Simulation summary

Within HSE06@PBE, rhombohedral KNbO3 [R3m] is found to have a calculated band gap of 4.00 eV.
Within PBE+D3(BJ), rhombohedral MoS2 (+2.4% uniaxial strain along [11-20]) (remark: without LO-TO splitting) is found to have a highest zone-center phonon of 459 cm⁻¹. Experiment gives unstrained MoS2 (P63/mmc) a highest zone-centre phonon of 470 cm⁻¹ (300 K, infrared reflectivity).